{"compound": "Ba4RhAg3", "space_group": "R-3m", "method": "mBEEF", "E_form [eV atom⁻¹]": -0.26}
{"compound": "BaLaTe2F", "space_group": "P4/nmm", "method": "HSE06 hybrid DFT", "E_form [eV atom⁻¹]": -2.49}
{"compound": "PdAu2Zn2", "space_group": "R-3m", "method": "RPA@r2SCAN", "E_form [eV atom⁻¹]": -0.36}
{"compound": "WPt3Se8", "space_group": "C2/m", "method": "rSCAN", "remark": "doubtful: it includes the strain energy of another functional's geometry", "E_form [eV atom⁻¹]": -0.33}
{"compound": "Ba2PdO3", "space_group": "Immm", "method": "DFT (PBEsol)", "E_form [eV atom⁻¹]": -2.00}
{"compound": "MnPtNi4", "space_group": "Cmmm", "method": "r2SCAN meta-GGA", "E_form [eV atom⁻¹]": -0.22}
{"compound": "MoMnNi6", "space_group": "P-6m2", "method": "DFT (PBEsol)", "E_form [eV atom⁻¹]": -0.07}
{"compound": "PbSiCSn", "space_group": "Pmm2", "method": "r2SCAN meta-GGA", "E_form [eV atom⁻¹]": 0.65}
{"compound": "Mo3VSe8", "space_group": "P-6m2", "method": "rev-vdW-DF2", "E_form [eV atom⁻¹]": -0.69}
{"compound": "MgLi2SiS4", "space_group": "I-42m", "method": "r2SCAN-L", "E_form [eV atom⁻¹]": -1.30}
{"compound": "Al2Ga2Se3Te3", "space_group": "P2/m", "method": "PET-OMAD-S (machine-learned potential)", "remark": "doubtful: it includes the strain energy of another functional's geometry", "E_form [eV atom⁻¹]": -0.42}
{"compound": "RuNiPt6", "space_group": "I4/mmm", "method": "r2SCAN meta-GGA", "E_form [eV atom⁻¹]": 0.00}
{"compound": "BaMgO2", "space_group": "P4/mmm", "method": "MACE-MPA-0 (machine-learned potential)", "E_form [eV atom⁻¹]": -2.12}
{"compound": "stannite-type CuMn2InSe4", "method": "MS-PBEl", "remark": "doubtful: it includes the strain energy of another functional's geometry", "E_form [eV atom⁻¹]": -0.53}
{"compound": "Cs2N3Cl", "space_group": "P4/mbm", "method": "HSE06 hybrid DFT", "remark": "doubtful: it includes the strain energy of another functional's geometry", "E_form [eV atom⁻¹]": -0.74}
{"compound": "FeSiAl", "space_group": "I4mm", "method": "WC", "remark": "doubtful: it includes the strain energy of another functional's geometry", "E_form [eV atom⁻¹]": -0.39}
{"compound": "In2Al3P4Sb", "space_group": "Cm", "method": "HSE06 hybrid DFT", "remark": "doubtful: it includes the strain energy of another functional's geometry", "E_form [eV atom⁻¹]": -0.47}
{"compound": "cubic magnesium silicide", "method": "HSE06 hybrid DFT", "E_form [eV atom⁻¹]": -0.19, "lab value": "formation enthalpy -67 kJ/mol, or -0.23 eV/atom"}
{"compound": "Y3Pt2Ni3", "space_group": "P-62m", "method": "DFT (PBEsol)", "E_form [eV atom⁻¹]": -0.71}
{"compound": "BaRh2Sn", "space_group": "Pmmn", "method": "MACE-MPA-0 (machine-learned potential)", "E_form [eV atom⁻¹]": -0.46}
{"compound": "MoGe2 (molybdenum digermanide)", "space_group": "Pnma", "method": "r2SCAN+D3(BJ)", "E_form [eV atom⁻¹]": -0.18}
{"compound": "CaTiCl5", "space_group": "C2/c", "method": "HSE06 hybrid DFT", "remark": "doubtful: it includes the strain energy of another functional's geometry", "E_form [eV atom⁻¹]": -2.12}
{"compound": "Cu6Ge", "space_group": "R-3m", "method": "BEEF-vdW", "E_form [eV atom⁻¹]": 0.03}
{"compound": "Ag6Si", "space_group": "P4/mmm", "method": "DFT (PBEsol)", "E_form [eV atom⁻¹]": 0.08}
{"compound": "HgZnSSe", "space_group": "R3m", "method": "PET-OMAD-S (machine-learned potential)", "E_form [eV atom⁻¹]": -0.43}
{"compound": "BeHg5S4Te2", "space_group": "P3m1", "method": "DFT (PBEsol)", "E_form [eV atom⁻¹]": -0.23}
{"compound": "Sc7Pd2Te2", "space_group": "Imm2", "method": "DFT (PBEsol)", "E_form [eV atom⁻¹]": -0.81}
{"compound": "Nb3Ru4Zn", "space_group": "R-3m", "method": "HSE06 hybrid DFT", "E_form [eV atom⁻¹]": -0.50}
{"compound": "NaTiTa2O6", "space_group": "Fm-3m", "method": "MACE-MPA-0 (machine-learned potential)", "E_form [eV atom⁻¹]": -2.44}
{"compound": "TiRe2S4Se2", "space_group": "P3m1", "method": "PET-OMat-S (machine-learned potential)", "remark": "doubtful: it includes the strain energy of another functional's geometry", "E_form [eV atom⁻¹]": -0.49}
{"compound": "YOs3B2", "space_group": "P6/mmm", "method": "HSE06 hybrid DFT", "E_form [eV atom⁻¹]": -0.39}
{"compound": "VCu3", "space_group": "P6_3/mmc", "method": "OFR2", "remark": "not the ground state", "E_form [eV atom⁻¹]": 0.19}